Simulation summary

| Formula | Symmetry | Theory | Remark | net spin moment [μB per atom] | expt. |
|---|---|---|---|---|---|
| NdBiOS2 | P4/nmm | r2SCAN+rVV10 | 4f moments left out | 0.0 | - |
| CeMgSn | Pnma | DFT-PBEsol | - | 0.4 | - |
| potassium tetratitanate (K₂Ti₄O₉) | C2/m | r2SCAN+rVV10 | - | 0.0 | - |
| Bi2NiMnO6 | C2/c | r2SCAN+U | - | 0.5 | Bi2NiMnO6 (monoclinic rock-salt ordered double perovskite, C2): saturation moment per atom = 0.41 μB (ceramic, 5 K, SQUID magnetometry) |
| Lu₂CoAl₃ | P6₃/mmc | DFT-r2SCAN | - | 0.0 | - |
| Al₈SbAs₇ | F4̄3m | DFT-HSE06 | - | 0.0 | - |
| Pd₁₂Au₃Sb | P4/mmm | DFT-r2SCAN | the magnetic order is undecided | 0.1 | - |
| LaBiOSe2 | P4/nmm | r2SCAN+rVV10 | - | 0.0 | - |
| CoScTe | F-43m | r2SCAN+rVV10 | - | 0.0 | - |
| La₄Co₃O₉ | Pnma | r2SCAN+U | - | 0.0 | - |
| BiZrO₃F | P1̄ | r2SCAN+rVV10 | - | 0.0 | - |
| Ti₆PtSb | Pm3̄ | DFT-r2SCAN | the magnetic order is undecided | 0.0 | - |